First-principles data

Within r²SCAN, WTa$_{2}$SnAlLiO$_{12}$ in P$\bar{4}$2$_{1}$m is found to have a shear modulus of 85 GPa and a Young's modulus of 217 GPa. The (01$\bar{1}$2) face of CaSr$_{2}$O$_{3}$ in P$\bar{3}$m1 was studied in r2SCAN+rVV10, where its surface energy equals 0.78 J/m2. W$_{18}$MnS$_{35}$ in P3m1 was studied in r2SCAN+rVV10, where its net magnetic moment equals 0.00 μB/atom. Within r2SCAN+rVV10, Sn$_{10}$In$_{12}$Mg$_{2}$PTe$_{23}$ in Imm2 is found to have a density of 6.47 g/cm³, a cohesive energy of 3.09 eV/atom and a states at Fermi level of 0.36 per eV per atom. V$_{2}$Ni$_{6}$O$_{9}$ in P$\bar{3}$1c (ion: Cu, by: interstitial, directions: 1) was studied in a search for hops corrected in HSE06 (with a learned potential, which alone relaxed some or all structures), where its migration barrier for interstitial Cu along the easiest path, by HSE06 equals 3.40 eV. Ta$_{5}$N$_{6}$ in P6$_{3}$22 was studied in r2SCAN, at 300 K with vibrations, where its volume at 300 K with vibrations by r2SCAN equals 11.09 Å³ per atom. As measured, Ta5N6 (P63/mcm) has a volume of 10.92 Å³/atom (diffraction). Within LDA, OsLa$_{4}$ in I4$_{1}$/amd is found to have a volume of 31.6 Å³/atom. layered trirutile MoNbLiO$_{6}$ was studied in HSE06, where its theoretical band gap equals 3.49 eV. MgCu$_{2}$GeO$_{4}$ in Pc was studied in r²SCAN, where its bulk modulus equals 102 GPa. Within r²SCAN, the (10$\bar{1}$0) face of Zr$_{2}$SrN$_{3}$ in P6$_{3}$mc is found to have a surface energy of 1.36 J/m2. Within r²SCAN, the (100) surface of Sc17Ti4Ta4C21 in P-1 is found to have a surface energy of 2.14 J/m2. GeSi$_{2}$O$_{6}$ in P4$_{2}$/mnm was studied in r2SCAN+rVV10, averaged at 300 K, where its mean hole mass equals 1.32 mₑ. Within the study of adsorption in HSE06 (starting from r2SCAN's structures), the (0 0 1) face of Sc$_{2}$SiAs in I4$_{1}$/amd is found to have an adsorption energy of O by HSE06 of 0.31 eV. Within HSE06+D3, MgLaNTe in R3m is found to have a theoretical band gap of 3.03 eV. Zr$_{7}$U$_{2}$C$_{5}$N$_{4}$ in Immm was studied in r²SCAN, where its shear modulus equals 147 GPa and its Young's modulus equals 364 GPa. Sn$_{4}$Ba$_{9}$O$_{17}$ in I$\bar{4}$ was studied in r²SCAN, where its formation energy equals -2.61 eV/atom. Within r2SCAN+rVV10, Al$_{4}$In$_{4}$BiLiF$_{30}$ in P$\bar{1}$ is found to have a formation energy of -3.15 eV/atom. Ni$_{3}$Sm$_{3}$Sb$_{4}$ in I$\bar{4}$3d was studied in HSE06 (remark: 4f levels left out), where its theoretical band gap equals 0.00 eV. Within HSE06+D3, W$_{6}$CsO$_{16}$F$_{5}$ in P1 is found to have a volume of 14.9 Å³/atom. Within the study of adsorption in BEEF-vdW (on RPBE's structures), the (10$\bar{1}$0) face of SnPt$_{4}$Sb$_{3}$ in P6$_{3}$/mmc (slab: large) is found to have a spread of the adsorption energy of H over BEEF-vdW's ensemble of 0.14 eV, a spread of the adsorption energy of CO over BEEF-vdW's ensemble of 0.15 eV and a spread of the adsorption energy of H less that of CO over BEEF-vdW's ensemble of 0.09 eV. Ti$_{5}$Gd$_{7}$O$_{20}$ in P1 was studied in HSE06, where its theoretical least direct gap equals 2.25 eV and its theoretical band gap with spin-orbit coupling equals 2.25 eV. Mn5Co6Si in Immm was studied in r²SCAN, where its mean energy of a set of vacancies equals 2.13 eV. CsZr18Se4S12 in Cmmm was studied in r²SCAN, where its formation energy equals -1.62 eV/atom. Ba2BiRhO5 in Cmcm was studied in HSEsol, where its theoretical band gap equals 1.02 eV. gadolinium sesquisulfide in Pnma was studied in HSE06, where its theoretical least direct gap equals 1.56 eV. Within HSE06, HfSn2S6 in P-31m is found to have a net magnetic moment of 0.00 μB/atom. Within r2SCAN+rVV10, ordered Sn$_{0.125}$Ge$_{0.5}$Si$_{0.375}$ in P$\bar{4}$3m is found to have a bulk modulus of 77 GPa. The (0001) surface of Ti2GeC MAX phase in P63/mmc was studied in r²SCAN, where its surface energy equals 2.63 J/m2. Within r²SCAN, Ti$_{5}$PdTe$_{10}$ in Cm is found to have a volume of 28.8 Å³/atom. Within spin-polarised G₀W₀@r2SCAN, Na2NiSnO4 in P2/c (start: r²SCAN) is found to have a margin from the conduction edge up to the lowest empty d level by G0W0 from r2SCAN of 1.57 eV. calcium indate in Fd$\bar{3}$m was studied in HSE06, where its theoretical least direct gap equals 3.58 eV, its theoretical band gap with spin-orbit coupling equals 3.58 eV, its density equals 5.57 g/cm³ and its energy above competing phases equals -21 meV/atom. Experimentally, CaIn2O4 (Pnma) has a band gap of 3.2 eV (powder, approximate, RuO2-loaded photocatalyst). Within r²SCAN, AlMgLiP$_{2}$ in P$\bar{4}$m2 is found to have a theoretical least direct gap of 1.39 eV.